Computed values

- Ga4GeSb2Se in I-4: r²SCAN+rVV10 bulk modulus 58 GPa
- K2MnV2O7 in P-421m: r²SCAN+U bulk modulus 39 GPa
- As₂₃Ir₈N in Pm, no. 6: DFT (r2SCAN) bulk modulus 141 GPa
- AgCaPd₂ in I4/mmm, no. 139: DFT (r2SCAN) bulk modulus 95 GPa
- GeRh₂ in Fm3̄m, no. 225: DFT (r2SCAN) bulk modulus 202 GPa
- tetragonal zircon BiVO4 in I41/amd: DFT (r2SCAN) bulk modulus 125 GPa; vs measured: BiVO4 (C2/c): bulk modulus 150 GPa
- GaO in Pbca, no. 61: DFT (r2SCAN) bulk modulus 82 GPa
- C₄MoTa₄ in P3m1, no. 156: DFT (r2SCAN) bulk modulus 310 GPa
- ordered Mg₀.₅Zn₀.₅S in P4̄m2, no. 115: DFT (r2SCAN) bulk modulus 68 GPa
- BPt in R3̄m, no. 166: DFT (r2SCAN) bulk modulus 204 GPa
- InPd₆Ta in P4/mmm, no. 123: DFT (r2SCAN) bulk modulus 187 GPa
- Mn₃Rb₂S₄ in Ibam, no. 72: r²SCAN+rVV10 bulk modulus 32 GPa
- AgCu₂Pd₂Pr in Imm2, no. 44: DFT (r2SCAN) bulk modulus 121 GPa
- CrRb₂S₃ in C2/c, no. 15: r²SCAN+rVV10 bulk modulus 31 GPa
- A15 IrV₃: r²SCAN+rVV10 bulk modulus 263 GPa
- Hf₃N₄Y in P6₃/mmc, no. 194: DFT (r2SCAN) bulk modulus 242 GPa
- InNaSb in P3̄m1, no. 164: DFT (r2SCAN) bulk modulus 31 GPa
- F₇GaLi₄ in P1̄, no. 2: r²SCAN+rVV10 bulk modulus 53 GPa
- CaCoO₆Si₂ in C2/c, no. 15: r²SCAN+U bulk modulus 119 GPa
- NSnZr₂ in P6₃/mmc, no. 194: DFT (r2SCAN) bulk modulus 149 GPa
- F₆HfRb₂ in P3̄m1, no. 164: DFT (r2SCAN) bulk modulus 28 GPa
- xenotime O₄PY in I4₁/amd, no. 141: DFT (r2SCAN) bulk modulus 149 GPa; vs measured: bulk modulus 132 GPa (zircon, ultrasound)
- Ta13W3 in Amm2: DFT (r2SCAN) bulk modulus 218 GPa
- ordered Sc₀.₂₅Ga₀.₇₅N in Cm, no. 8: DFT (r2SCAN) bulk modulus 178 GPa